ZrTiN2 [C2], -4.5% biaxial strain in the (010) plane, other dimensions held / HSEsol / N(E) within ~0.4 eV of EF 0.285 states/eV per atom
Mo2Mn [I4/mmm, tetragonal], at the lattice parameters of Nb2Mn / PBEsol+DMFT / maximum PM-phase persistent d-shell moment 2.451 μ_B / max. d-shell μ_inst 3.036 μ_B
NiPt [Amm2], +0.5% uniaxial strain along [001] / DFT-PBEsol / net magnetic moment μ 0.55 μB per atom; vs measured: unstrained Ni0.5Pt0.5 (alloy, Fm-3m): saturation moment per atom 0.22 μB (average moment per atom)
La3CuHfS7 [P6_3, hexagonal] / M05-2X / calculated band gap 5.07 eV
MgGeSbAs [P1] / DFT-HSE06 / N(E) within ~0.4 eV of EF 0.103 states/eV per atom
LuAgCuAl [F-43m, cubic] / PET-OMat-S (machine-learned potential) / atomic volume 17.6 Å^3/atom
Zr5Rh4Co [P4/mmm, tetragonal], at the lattice parameters of Ti5Rh4Co / DFT-PBEsol / calculated band gap 0.00 eV
Y2Pt [Pnma], +1% biaxial strain in the (100) plane / DFT-PBEsol / N(E) within ~0.4 eV of EF 0.927 states/eV per atom / E(ε) − E(0) 1.489 meV atom⁻¹ / average of the two in-plane principal stresses (tension taken as positive) 1.150 GPa